Fe6Mn3Ni2Pd in P4mm by r²SCAN → unit-cell parameter a 3.664 Å, cell parameter along the c axis 11.33 Å
Bi2Pt2O7 in Fd-3m, Al substituting for Pt, 1 in 8 by r²SCAN → unit-cell parameter a 10.37 Å, average distance from the dopant site to its 6 nearest neighbors 1.957 Å, change in cell volume per atom -1.451 %
Nb2Fe3Co in R-3m by GGA-PBEsol → unit-cell parameter a 4.684 Å, cell parameter along the c axis 11.76 Å
wurtz-stannite Cu2S4SiZn, Cd_Zn, site fraction 1/4 by HSE → unit-cell parameter a 7.424 Å, b-axis lattice constant 6.490 Å, cell parameter along the c axis 6.182 Å, average distance from the dopant site to its 4 nearest neighbors 2.527 Å, change in cell volume per atom 1.593 %
HgZn3S3Te in P3m1, P substituting for Te, 1 in 4 by r²SCAN → unit-cell parameter a 3.969 Å, cell parameter along the c axis 13.29 Å, average distance from the dopant site to its 4 nearest neighbors 2.304 Å, change in cell volume per atom -2.873 %
Co7Ge6Ti4 in Im-3m, Ir_Ge, site fraction 1/12 by r²SCAN → unit-cell parameter a 7.591 Å, average distance from the dopant site to its 5 nearest neighbors 2.533 Å, change in cell volume per atom -0.028 %
Ga3Y4Zn in Pmm2, Si_Ga (site 3 of 3), site fraction 1/12 by r²SCAN → unit-cell parameter a 4.065 Å, b-axis lattice constant 4.295 Å, cell parameter along the c axis 10.90 Å, average distance from the dopant site to its 2 nearest neighbors 2.555 Å, change in cell volume per atom -0.580 %
GeIn6N8Zn in Pm, Cd_In (site 6 of 6), site fraction 1/12 by r²SCAN → unit-cell parameter a 6.081 Å, b-axis lattice constant 3.427 Å, cell parameter along the c axis 11.25 Å, average distance from the dopant site to its 4 nearest neighbors 2.214 Å, change in cell volume per atom 0.228 %
2H-TaS2 in P63/mmc, La substituting for Ta, 1 in 8 by r²SCAN+D3(BJ) → unit-cell parameter a 3.416 Å, cell parameter along the c axis 12.13 Å, average distance from the dopant site to its 6 nearest neighbors 2.715 Å, change in cell volume per atom 6.227 %
Pt2AgSn4 in R-3m, Ga substituting for Sn (4-fold site), 1 in 16 by r²SCAN → unit-cell parameter a 4.380 Å, cell parameter along the c axis 27.74 Å, average distance from the dopant site to its 4 nearest neighbors 2.662 Å, change in cell volume per atom -1.331 %
Ba2PdO3 in Immm by r²SCAN → unit-cell parameter a 3.844 Å, b-axis lattice constant 4.104 Å, cell parameter along the c axis 13.31 Å, theoretical density 6.784 g/cm^3, mean nearest-neighbor separation 2.258 Å, min. internuclear distance 2.052 Å; vs expt.: a = 3.836, b = 4.08, c = 13.335 Å (powder X-ray diffraction, on the paper's own axes)
SrV2O6 in C2/m by r²SCAN → unit-cell parameter a 9.281 Å, b-axis lattice constant 3.643 Å, cell parameter along the c axis 7.385 Å, theoretical density 4.044 g/cm^3, mean nearest-neighbor separation 1.813 Å, β (conventional cell) 110.1 deg